Calculated properties

Formula  Space group  Method  Result  experiment
vacancy-ordered double perovskite Cs₂SnCl₆  -  r²SCAN  lattice constant a 10.46 Å; density 3.462 g/cm³; mean distance to the nearest neighbour 2.732 Å  a = 10.372 Å (cubic vacancy-ordered perovskite, powder XRD)
LaLuO₃  P3m1  r²SCAN  lattice constant a 3.766 Å; lattice constant c 5.944 Å; density 8.229 g/cm³; mean distance to the nearest neighbour 2.289 Å  -